DFT results

BaLa2Te4 in Pnma by r2SCAN+SOC → electronic band gap at the r2SCAN+SOC level 1.03 eV
Ca3(BO3)P in P6_3/mmc, hexagonal by r2SCAN+SOC → electronic band gap at the r2SCAN+SOC level 2.98 eV
Cs2SeBr2Cl4 in I4/mmm, tetragonal by r2SCAN+SOC → electronic band gap at the r2SCAN+SOC level 2.21 eV
PtGeO4 in P2/m, monoclinic by r2SCAN+SOC → electronic band gap at the r2SCAN+SOC level 0.58 eV
KNaAuP in P2_1/m, monoclinic by r2SCAN+SOC → electronic band gap at the r2SCAN+SOC level 0.75 eV
BaMgS2 in P2_1/c, monoclinic by r2SCAN+SOC → electronic band gap at the r2SCAN+SOC level 2.70 eV
Sr5ZrTi4O15 in R-3m, rhombohedral by r2SCAN+SOC → electronic band gap at the r2SCAN+SOC level 2.43 eV [lab value: SrTi0.8Zr0.2O3 (alloy, Pm-3m): band gap 3.19 eV (nanostructure, UV-visible absorption onset)]
TlCrO4 in Pnma by r2SCAN+SOC → electronic band gap at the r2SCAN+SOC level 2.30 eV
Rb2KTlF6 in C2/m by r2SCAN+SOC → electronic band gap at the r2SCAN+SOC level 4.49 eV
Rb2NaLiTe2 in Ibam, orthorhombic by r2SCAN+SOC → electronic band gap at the r2SCAN+SOC level 2.53 eV
Ba2CuReO6 in R-3m, rhombohedral by r2SCAN+SOC → electronic band gap at the r2SCAN+SOC level 0.73 eV
Ag2HgGeS4 in I-42m by r2SCAN+SOC → electronic band gap at the r2SCAN+SOC level 0.52 eV